DFT results

formula	symmetry	theory	remark	volume [Å³/atom]	measured
MnMoO4	P2/c	MACE-MPA-0 (machine-learned potential)	not the ground state	12	MnMoO4 (C2/m): volume 14.23 Å³/atom (diffraction)